Formula	Space group	Case	Theory	Remark	Result	measured
Bi2O2Se	I4/mmm	-	HSE06@PBE	-	calculated minimum direct band gap 2.236 eV	-
InNi2Zr2	P4/mbm	-	SevenNet-l3i5 (machine-learned potential)	-	formation energy from the elements -0.52 eV atom⁻¹	-
(11-20)-oriented InYN2 surface	R-3m	film thickness 3.4 Å	GGA-PBE	-	average nearest-neighbor distance ⟨dNN⟩ 2.150 angstrom; slab thickness between the outermost nuclei 1.595 angstrom; shortest interatomic distance 2.138 angstrom	-
layered MoLiO2	R-3m	-	GGA-PBEsol	-	calculated band gap 0.00 eV	-
Si6CN7	P3	widely separated impurity pair	PW91	doubtful: it includes the strain energy of another functional's geometry	E_int of the pair (< 0 for attraction) -0.616 eV	-
Mo2STe3	P3m1	neutral hydrogen interstitial, calculated in a cell of 24 atoms	DFT-LDA	doubtful	total spin moment per cell 0.000 μ_B; largest local magnetic moment (spin contribution) 0.000 μ_B	-
(110)-oriented B19 CdMg surface	-	film thickness 5.5 Å	GGA-PBEsol	doubtful: it includes the strain energy of another functional's geometry	surface energy σ 0.62 J m⁻²	-
RuMo	P-6m2	-	DFT-LDA	-	electronic DOS in a window of about ±0.2 eV centered on the Fermi energy 0.895 states/eV per atom; mean Fermi velocity ⟨vF⟩ 5.157 10⁵ m/s	-
InBiSe3	C2/m	2D form, 1-layer-thick film	PET-OMat-S+D3(BJ) (machine-learned potential)	-	cleavage energy 0.37 J m⁻²	-
ZnCd2STe2	Cm	-	GGA-PBE	-	calculated band gap 0.61 eV	-
(110)-oriented Al2CuRu surface	P4/mmm	film thickness 6.5 Å	GGA-PBE	-	average nearest-neighbor distance ⟨dNN⟩ 2.578 angstrom; slab thickness between the outermost nuclei 4.394 angstrom; shortest interatomic distance 2.539 angstrom	-
B4As2BiSb	P-42m	-	GGA-PBEsol	-	calculated band gap 0.57 eV	-
FeVSi2	P21	(100) surface, 13.7 Å film	GGA-PBE	doubtful	electronic DOS in a window of about ±0.2 eV centered on the Fermi energy 0.975 states/eV per atom	-
AuCu3Sn4	C2	-	DFT-LDA	-	a-axis lattice constant 10.92 angstrom; b 7.181 angstrom; c 8.279 angstrom	-
FePTe3	C2/m	sheet, 2 layers	r²SCAN	doubtful	electronic DOS in a window of about ±0.2 eV centered on the Fermi energy 0.284 states/eV per atom	-
InScO3	P63/mmc	neutral O interstitial, 30-atom cell, from the pure elements	GGA-PBE	-	defect formation energy 1.37 eV	-
HfSi3O8	P2	-	HSE	-	calculated largest energy gap near the Fermi level 6.482 eV; calculated energy separation between the highest filled and lowest empty states 6.482 eV	-
B1 sodium fluoride	-	-	PW91	-	longitudinal wave speed cL in a polycrystal 5.720 km s⁻¹; vt (polycrystal) 3.369 km s⁻¹; θD^el 475.5 K	longitudinal speed of sound = 5.663 km/s (NaCl structure, polycrystal, derived from elastic constants and density, VRH average), transverse speed of sound = 3.34 km/s (rock salt, polycrystal), Debye temperature = 492 K (from elastic constants at 4.2 K)
(101)-oriented Co2EuSi2 surface	I4/mmm	film thickness 10.9 Å	PET-OMat-S (machine-learned potential)	-	surface energy σ 1.69 J m⁻²	-
Al4GaInAs6	P2	neutral arsenic vacancy (next to 2 Al, 1 Ga and 1 In), calculated in a cell of 24 atoms	r²SCAN	doubtful	total spin moment per cell 0.331 μ_B; largest local magnetic moment (spin contribution) 0.032 μ_B	-
La2TeI2	R-3m	2D form, thickness of 2 layers	revPBE+D3(BJ)	-	electronic DOS in a window of about ±0.2 eV centered on the Fermi energy 0.476 states/eV per atom	-
lithium nitride hydride (Li4NH)	I4_1/a	-	r²SCAN	doubtful: it includes the strain energy of another functional's geometry	formation energy from the elements -0.43 eV atom⁻¹	-
(110)-oriented RuMoV2 surface	Fm-3m	film thickness 6.4 Å	PET-OMat-S (machine-learned potential)	-	surface energy σ 2.75 J m⁻²	-
Zn2STe	R3m	neutral Zn-on-Te antisite, 28-atom cell	PBE0@PBE	-	calculated largest energy gap near the Fermi level 1.731 eV; calculated energy separation between the highest filled and lowest empty states 1.731 eV	undoped ZnS0.5Te0.5 (alloy): band gap = 2.36 eV